Simulation summary

Compound, Symmetry, Case, Method, Remark, V/N [Å^3/atom], experiment
In2NSb, #31, -, PET-MAD-S 1.6 (machine-learned potential), -, 23.1, -
InB2P3, Cmcm, -, rev-vdW-DF2, -, 18.8, -
ordered Cd0.25Hg0.5Zn0.25Te, #25, -2.4% uniaxial strain along [001], PBE, -, 34.6, -
CaMnBi2, I-4m2, +3% uniaxial strain along [100], PET-OMat-S (machine-learned potential), -, 28.2, unstrained CaMnBi2 (P4/nmm): volume 28.05 Å³/atom (diffraction)
CoPtNi2, #12, -, EAM (force field), -, 11.6, -
Ta2O5 (ditantalum pentoxide), #65, +0.8% biaxial strain in the (001) plane, PBEsol, -, 14.0, unstrained Ta2O5 (Pmmm): volume 12.73 Å³/atom (diffraction)
WReS2Se2, #6, +3% biaxial strain in the (001) plane, PBE+D3(BJ), -, 19.1, -
2H-ScCuO2, -, -1.6% biaxial strain in the (0001) plane, PBE, -, 12.8, "unstrained ScCuO2 (P63/mmc): volume 12.79 Å³/atom (250 K, diffraction)"
SnSiC2, P3m1, -, r2SCAN, -, 14.1, -
NaMgAs, P4/nmm, -1.5% biaxial strain in the (001) plane, optB86b-vdW, -, 22.4, unstrained NaMgAs (P4/nmm): volume 23.18 Å³/atom (diffraction)
LaAg2In, Fm-3m, +0.75% biaxial strain in the (110) plane, PBE, -, 24.0, unstrained LaAg2In (Fm-3m): volume 22.90 Å³/atom (diffraction)
InBi (indium monobismuthide), #129, -1.2% uniaxial strain along [001], PBE+D3(BJ), -, 29.6, unstrained InBi (P4/nmm): volume 29.88 Å³/atom (diffraction)
AlVC2, P3m1, -1% biaxial strain in the (0001) plane, PBEsol, -, 10.3, -
ordered In0.6Ga0.2Al0.2Sb, #1, P1 order with 40% unlike pairs, PBE, -, 33.9, -
ordered In0.25Ga0.5Al0.25As, #8, -, LDA, -, 23.8, -
NbWS4, P-6m2, -, GFN1-xTB (tight binding), -, 16.8, -
Ga2AlAs2Sb, #44, -, LDA, -, 24.1, -
LiAgF4, #14, at 5 GPa, PBEsol, -, 11.5, -
LaSb2 (lanthanum diantimonide), #63, +1% biaxial strain in the (001) plane, CHGNet 0.3.0 (machine-learned potential), doubtful: it relaxed to a cell whose proportions differ from the given one's by over 8%, 30.5, -
ordered RbSn0.5Ge0.5Br3, #123, -, PBEsol+D3, -, 34.7, -
PdNiSi2, #31, -1% biaxial strain in the (100) plane, PET-MAD-S 1.6 (machine-learned potential), -, 13.4, -
ordered Cd0.4Zn0.6S0.8Se0.2, #160, at 1 GPa, Stillinger-Weber (force field), -, 22.1, -
V4HCl, #2, -, PET-OMat-S (machine-learned potential), -, 12.3, -
rock-salt sodium iodide, -, -1% biaxial strain in the (111) plane, TPSS, -, 34.0, unstrained NaI (Fm-3m): volume 33.90 Å³/atom (diffraction)